## tetragonal CuSrSF (space group P4/nmm, no. 129), -3.6% uniaxial strain parallel to [001]
MGGAC results
calculated band gap: 2.42 eV
measured: unstrained CuSrSF (P4/nmm): band gap 3.1 eV

## Si2S3Se (space group Fmm2), at 12 GPa
HSE06+D3(BJ) results
calculated band gap: 0.00 eV

## thortveitite-type Co2P2O7, spin spiral with a rotation angle of 120°
DFT-PBEsol results
remark: doubtful: the gap is so narrow that the bands may be crossed or inverted
calculated band gap: 0.03 eV

## cubic NiErAs (space group F-43m, no. 216)
DFT-r2SCAN results
calculated band gap: 0.18 eV

## monoclinic ordered Hg0.6Zn0.4Te (space group Cm, no. 8)
DFT-HSE06 results
calculated band gap: 0.78 eV

## triclinic C14H4I6N4 (space group P-1, no. 2)
DD-RSH-CAM results
calculated band gap: 3.42 eV

## monoclinic ordered Hf0.5Zr0.5VSe4 (space group P2/m, no. 10), at 1 GPa
PBEsol+DMFT results
calculated band gap: 0.00 eV

## BaSrRhH5 (space group Imm2)
PBEsol+DMFT results
calculated band gap: 0.53 eV

## monoclinic AsOF (space group P2_1, no. 4)
HSE06+D3(BJ) results
calculated band gap: 5.04 eV

## orthorhombic SnHfO4 (space group Pmn2_1, no. 31), +3% [001] uniaxial strain, lateral dimensions fixed
HSE06@PBE results
calculated band gap: 3.82 eV

## monoclinic ordered LaTa0.5Nb0.5O4 (space group C2, no. 5)
TASK results
calculated band gap: 4.83 eV

## trigonal Ca2H3Br (space group P-3m1, no. 164), +1.6% uniaxial strain parallel to [0001]
DFT-r2SCAN results
calculated band gap: 2.05 eV

## monoclinic C2H8FN4O4P (space group Cc, no. 9)
HSE06+D3 results
calculated band gap: 6.69 eV

## triclinic C18H14O2S2 (space group P-1, no. 2)
HSEsol results
calculated band gap: 1.31 eV

## tetragonal NbTl2O3F (space group I4mm, no. 107), -0.5% uniaxial strain parallel to [100]
SCAN+rVV10 results
calculated band gap: 2.18 eV

## orthorhombic NiPt2RhMo4 (space group Amm2, no. 38)
TM results
calculated band gap: 0.00 eV

## trigonal MnCa2S3 (space group P-3m1, no. 164)
DD-PBE0 results
remark: not the ground state
calculated band gap: 2.12 eV

## tetragonal Bi2SnGaAl (space group P4/nmm, no. 129)
DFT-HSE06 results
calculated band gap: 0.00 eV

## Cu, +3% uniaxial strain parallel to [001]
DFT (LDA) results
calculated band gap: 0.00 eV
measured: unstrained Cu (Fm-3m): band gap 0 eV (a metal, no gap)

## monoclinic CuLaCaAsP (space group Cm, no. 8)
DFT-HSE06 results
calculated band gap: 0.61 eV

## trigonal Ni2CoTi2Si4 (space group P-3m1, no. 164)
DFT-r2SCAN results
calculated band gap: 0.00 eV

## orthorhombic CaIrGeSn (space group Cmc2_1, no. 36), at 2 GPa
DFT-HSE06 results
calculated band gap: 0.00 eV

## MoSe2 (space group P42/mnm)
DFT-HSE06 results
calculated band gap: 0.00 eV
measured: MoSe2 (P63/mmc): band gap 1.1 eV (n-type)

## Pb4Cd2Te5Se (space group C2/m), -3% biaxial strain in the (001) plane
DFT-r2SCAN results
remark: doubtful: the gap is so narrow that the bands may be crossed or inverted
calculated band gap: 0.12 eV